YPS4 (I41/acd)
functional: r2SCAN
volume: 22.9 Å³/atom
experiment: volume = 22.47 Å³/atom (diffraction)

monoclinic wolframite-type copper(II) tungstate
functional: r2SCAN
volume: 10.9 Å³/atom
experiment: CuWO4 (P-1): volume = 11.02 Å³/atom (diffraction)

La₈Cu₇O₁₉ (C2/c, No. 15)
functional: r2SCAN
volume: 13.0 Å³/atom

chalcopyrite zinc germanium arsenide (I4̄2d, No. 122)
functional: r2SCAN
volume: 22.5 Å³/atom
experiment: volume = 22.40 Å³/atom (diffraction)

SrV₀.₅Ge₀.₅O₃ (Pm3̄m, No. 221), random solid solution
functional: r²SCAN+U
volume: 11.3 Å³/atom

GaAlS₃ (Cmc2₁, No. 36)
functional: r²SCAN+rVV10
volume: 19.6 Å³/atom

Mg₀.₈₈₉Zn₀.₁₁₁Te (F4̄3m, No. 216), random solid solution
functional: r²SCAN+rVV10
volume: 32.8 Å³/atom

pyroxene CaZnGe₂O₆
functional: r2SCAN
volume: 11.9 Å³/atom
experiment: volume = 12.01 Å³/atom (298 K, diffraction)

CaV₀.₂₅Fe₀.₇₅O₃ (Pnma, No. 62), random solid solution
functional: r²SCAN+U
volume: 10.9 Å³/atom

KHg2(SO3)Cl3 (Cmc21)
functional: r²SCAN+rVV10
volume: 21.1 Å³/atom

InAlS₂ (C2/m, No. 12)
functional: r²SCAN+rVV10
volume: 24.2 Å³/atom

BaNiO₂ (Cmcm, No. 63)
functional: r2SCAN
volume: 15.7 Å³/atom
experiment: volume = 15.58 Å³/atom (diffraction)

CaAlGa₃O₇ (C2/c, No. 15), random solid solution
functional: r2SCAN
volume: 13.2 Å³/atom

Ag₂MgSiSe₃S (Cm, No. 8)
functional: r2SCAN
volume: 24.2 Å³/atom

CuV2O6 (P-1)
functional: r2SCAN
volume: 12.3 Å³/atom

Sr₂FePtO₆ (P2₁/c, No. 14)
functional: r²SCAN+U
volume: 12.2 Å³/atom